Computed values

Formula & Space group & System & measured & Method & Remark & Result \\
\hline
AgAlGeS4 & C2 & - & - & DFT (PBEsol) & doubtful: it relaxed to a cell whose proportions differ from the given one's by over 8% & atomic volume 22 Å³ per atom \\
Gd$_{2}$B$_{3}$C$_{2}$ & Cmmm & ε_[001] = +0.75%, uniaxial & - & DFT (PBEsol) & - & net magnetic moment μ 2.0 μB per atom \\
KNbS$_{3}$ & Amm2 & - & - & DFT (PBEsol) & - & cell length a 4.632 angstrom; length of lattice vector b 6.900 angstrom; cell parameter along the c axis 7.172 angstrom; ρ$_{calc}$ 3.306 g/cc; mean NN distance 2.475 angstrom; first-shell Nb bond distance (max.) 2.426 angstrom \\
C8H16N2O8S2 & P-1 & at 4 GPa & - & r2SCAN+D3(BJ) & without LO-TO splitting & ω$_{max}$(Γ) 3399 cm⁻¹ \\
ZrTa$_{4}$Mo & Amm2 & +3% biaxial (010) strain at constant perpendicular cell length & - & r2SCAN meta-GGA & - & mean NN distance 2.816 angstrom; shortest Ta–X distance (X in the first shell) 2.780 angstrom; first-shell Ta bond distance (max.) 3.659 angstrom \\
V$_{2}$Pd & Cmmm & - & - & r2SCAN+rVV10 & doubtful: it includes the strain energy of another functional's geometry & ΔH$_{f}$ -0.1 eV/atom \\
C$_{4}$H$_{6}$N$_{4}$O$_{3}$S$_{2}$ & P$\bar{1}$ & (100) plane strained biaxially by -1.5% & - & HSE06+D3(BJ) & - & computed minimum direct band gap 4.508 eV \\
V$_{3}$PtN & Pm$\bar{3}$m & - & - & HSE06 hybrid DFT & - & atomic volume 12 Å³ per atom \\
MgTl$_{2}$HfTe$_{4}$ & I$\bar{4}$2m & - & - & vdW-DF2 & - & atomic volume 39 Å³ per atom \\
Pb$_{4}$SO$_{3}$ & P$\bar{4}$3m & keeping the Ba$_{4}$SO$_{3}$ lattice & - & DFT-LDA & doubtful: the gap is so narrow that the bands may be crossed or inverted & computed minimum direct band gap 0.357 eV \\
CdSc2Ni & P4/mmm & - & - & MACE-MPA-0 (machine-learned potential) & - & K$_{0}$ 76 GPa \\
Pd$_{4}$NiAgSn$_{2}$ & Pmmm & - & - & DFT (PBEsol) & - & near-Fermi-level density of states (DOS, window half-width ≈ 0.2 eV) 0.434 states/eV per atom \\
LiICl$_{2}$ & P6$_{3}$/mmc & under 0.5 GPa & - & TASK & - & median optical transition energy 8.723 eV \\
SnBi4S7 & Cm & -1.5% uniaxial strain along [100] & - & B3PW91 & - & computed minimum direct band gap 1.326 eV \\
InScGe$_{2}$O$_{7}$ & C2/m & - & - & BEEF-vdW & - & atomic volume 13 Å³ per atom \\
WCoNi$_{2}$Si$_{5}$ & Imm2 & - & - & GFN1-xTB (tight binding) & doubtful: it relaxed to a cell whose proportions differ from the given one's by over 8% & atomic volume 15 Å³ per atom \\
SnHg$_{2}$Be$_{3}$Se$_{6}$ & C2 & - & - & r2SCAN meta-GGA & - & Be-site bond length averaged over the 6 nearest neighbours 2.678 angstrom \\
orthorhombic KNbO$_{3}$ & - & under 10 GPa & - & mTASK & - & computed minimum direct band gap 3.611 eV \\
Lu$_{3}$Rh$_{2}$Pt & P4/mmm & - & - & HSE06 hybrid DFT & - & ΔH$_{f}$ -1.2 eV/atom \\
NbNi4 & I4/m & - & - & r2SCAN+rVV10 & - & near-Fermi-level density of states (DOS, window half-width ≈ 0.2 eV) 1.140 states/eV per atom \\
LuTaO$_{4}$ & I4$_{1}$/a & - & - & r2SCAN meta-GGA & - & ΔH$_{f}$ -3.5 eV/atom \\
K2NiF4-type Ca2SiO4 & I4/mmm & at 16 GPa & - & rMS-RPBEl & - & direction-averaged hole mass m$_{h}$ (harmonic mean) 1.045 m0 \\
monoclinic Cu$_{2}$GeS$_{3}$ & - & +3.38% [001]/[010] shear strain & - & r2SCAN meta-GGA & - & energy difference ΔE with respect to the unstrained lattice 2.567 meV per atom; shear component of the stress tensor 1.331 GPa \\
Cu$_{2}$InAlSe$_{4}$ & Ama2 & - & - & r2SCAN0 & doubtful: it includes the strain energy of another functional's geometry & E − E(I$\bar{4}$2m ordering) 38.62 meV per atom \\
InAs & P6$_{3}$mc & keeping the InSb lattice & unstrained InAs (F-43m): Young's modulus 74 GPa; unstrained InAs (zincblende, F-43m): shear modulus 31.4 GPa (isotropic polycrystal average) & r2SCAN meta-GGA & - & polycrystalline shear modulus in the Voigt-Reuss-Hill approximation 21.89 GPa; Young's modulus (Voigt–Reuss–Hill average) 45.66 GPa; elastic tensor component C$_{11}$ 47.81 GPa; elastic tensor component C$_{12}$ 3.49 GPa; elastic tensor component C$_{13}$ -0.91 GPa; elastic tensor component C$_{33}$ 50.87 GPa \\
W2B & I4/mcm & - & volume 12.26 Å³/atom (diffraction) & HSE06 hybrid DFT & - & atomic volume 12 Å³ per atom \\
VPt2Se3Te3 & P3m1 & - & - & PBEsol+DMFT & - & maximum long-time d-shell magnetic moment in the paramagnetic phase 2.103 μB; largest instantaneous d-shell magnetic moment 2.570 μB \\
W$_{2}$Mo$_{2}$CrC$_{5}$ & Amm2 & (001) plane strained biaxially by -1.5% & - & r2SCAN meta-GGA & doubtful & energy difference ΔE with respect to the unstrained lattice 11.95 meV per atom \\
Hf$_{4}$CN$_{2}$ & P$\bar{1}$ & - & - & HISS & - & near-Fermi-level density of states (DOS, window half-width ≈ 0.4 eV) 0.223 states/eV per atom \\
Na$_{2}$HgGeS$_{4}$ & I$\bar{4}$2m & - & - & HSE06 hybrid DFT & - & computed minimum direct band gap 2.573 eV \\
AgGaClBr3 & P1 & - & - & HSE06 hybrid DFT & - & computed minimum direct band gap 4.237 eV \\
MnFe$_{2}$Pd$_{2}$Ni$_{7}$ & Pmm2 & - & - & rMS-RPBEl & - & net magnetic moment μ 1.3 μB per atom \\